| formula | space group | case | functional | remark | result | observed |
|---|---|---|---|---|---|---|
| Ba2MgB2S6 | C2/m | (100) surface, 14.9 Å film | rSCAN | doubtful: it includes the strain energy of another functional's geometry | specific surface energy 0.46 J/m2 | - |
| MnNi$_{2}$Ga$_{3}$ | P4/mmm, No. 123 | - | PBEsol | - | compression modulus 167 GPa | - |
| HfS$_{2}$ | R$\bar{3}$m, No. 166 | - | mTASK | - | electron effective mass 0.53 mₑ | - |
| CaSn$_{2}$S$_{3}$(110) surface | I4/mmm, No. 139 | 5.7 Å thin film | PBEsol | - | calculated lowest direct bandgap 1.608 eV | - |
| Pb$_{3}$TeSeBr$_{2}$ | P$\bar{1}$, No. 2 | - | optPBE-vdW | doubtful | hole effective mass (harmonic mean over directions) 0.449 mₑ | - |
| rhombohedral V$_{2}$O$_{3}$(10$\bar{1}$1) surface | - | 4.0 Å thin film | PBEsol+DMFT | - | calculated energy gap 0.00 eV | bulk V2O3 (phase not stated): band gap 0.66 eV (70 K) |
| MgY$_{2}$Ag(110) surface | P4/mmm, No. 123 | 5.2 Å thin film | r2SCAN | - | specific surface energy 1.06 J/m2 | - |
| ZrPd$_{2}$Al$_{5}$ | - | film, in (100) orientation,, ca. 10 Å thick, in the ordered crystal's own setting, outermost Al sites occupied by In | r2SCAN | doubtful | near-Fermi-level density of states (DOS, window half-width ≈ 0.2 eV) 0.388 states/eV per atom | - |
| AgP$_{2}$BiS$_{6}$ | P$\bar{1}$, No. 2 | substitutional Zr impurity at the Bi site, sublattice concentration 1/4 | DD-r²SCANH | doubtful | calculated widest gap in the density of states around E$_{F}$ 1.180 eV | undoped AgP2BiS6 (P-1): band gap 1.7 eV (powder, 295 K, diffuse reflectance) |
| TiRuO$_{3}$ | R$\bar{3}$, No. 148 | - | r2SCAN | - | unit-cell edge length a 5.265 Å; unit-cell parameter c 12.98 Å | - |
| Ta$_{2}$WGe$_{3}$Si$_{3}$(001) surface | C2, No. 5 | 19.8 Å thin film | OFR2 | - | vacuum work function 4.17 eV | - |
| Y$_{2}$AlFeI$_{2}$ | Cm, No. 8 | - | HSE06+D3(BJ) | - | magnetization M 0.33 μB per atom | - |
| TiAl5 | C2/m | (010) surface, 8.5 Å film | HSE06 | - | vacuum work function 3.89 eV | - |
| La$_{2}$Y$_{2}$Zn$_{3}$Ga | R3m, No. 160 | - | HSE06 | - | calculated energy gap 0.00 eV | - |
| Mo$_{2}$Ru$_{4}$CuAl | R$\bar{3}$m, No. 166 | neutral vacant Ru site (8-fold site), relative to the pure elements, supercell of 32 atoms | HSE06 | doubtful: it includes the strain energy of another functional's geometry | ΔE$_{f}$ 2.68 eV | - |
| Ca$_{3}$PdIn$_{3}$Ge$_{2}$ | P31m, No. 157 | neutral Pd on the Ge site, relative to the pure elements, supercell of 27 atoms | r2SCAN | - | ΔE$_{f}$ -0.23 eV | - |